Calculations on a disordered solid solution of ZnTeSe (Se fraction 0.111) (space group F-43m) with HSE06 yield a computed Eg of 2.22 eV.

Calculations on a disordered solid solution of CdSeS (S fraction 0.886) (space group F-43m) with HSE06 yield a computed Eg of 2.05 eV.

With r2SCAN, we obtain for Ca2TiSiO6 (space group Fm-3m) a computed Eg of 2.88 eV.

With HSE06, we obtain for a disordered solid solution of (Bi0.75Fe0.25)2S3 (space group P1) (remark: The cell didn't keep the structure that is given, since its atoms moved up to 1.2 Å from their sites, so its values are those of a distorted form) a computed Eg of 1.50 eV.

Calculations on a random alloy of Ga0.75Mo0.25N (space group P63mc) with HSE06 yield a computed Eg of 0.99 eV.

Calculations on a random alloy of La3Ta0.5Sb0.5O7 (space group Cmcm) with HSE06 yield a computed Eg of 5.08 eV.

Calculations on a disordered solid solution of Sr0.969Ni0.031O (space group Fm-3m) with HSE06 yield a computed Eg of 4.21 eV.

With HSE06, we obtain for a disordered solid solution of ZnCdS (Zn fraction 0.636) (space group F-43m) a computed Eg of 2.76 eV.

With HSE06, we obtain for a disordered solid solution of CdSeTe (Te fraction 0.25) (space group P63mc) a computed Eg of 1.45 eV.

With r2SCAN, we obtain for UAsTe (space group I4/mmm) a computed Eg of 0.00 eV. In the lab, it shows a band gap of 0 eV (UGeTe type, metallic, no gap).

Calculations on a disordered solid solution of Zn2MoO4(Se0.7Te0.3O3) (space group P21) with HSE06 yield a computed Eg of 5.05 eV.

Calculations on a disordered solid solution of Ni0.7Mg0.3Au2F8 (space group P21/c) with HSE06 yield a computed Eg of 3.91 eV.

With HSE06, we obtain for a random alloy of In0.25Ga0.75Se (space group P63/mmc) a computed Eg of 1.66 eV.

Calculations on YPSe3S (space group P-1) with r2SCAN+rVV10 yield a computed Eg of 1.59 eV.

With r2SCAN, we obtain for TiSn2O4 (space group P42/mbc) a computed Eg of 1.23 eV. When it is measured, the band gap is 1.5 eV (powder, surface photovoltage spectroscopy).

With HSE06, we obtain for a disordered solid solution of LaCu0.375Al0.625O3 (space group R-3c) a computed Eg of 2.15 eV.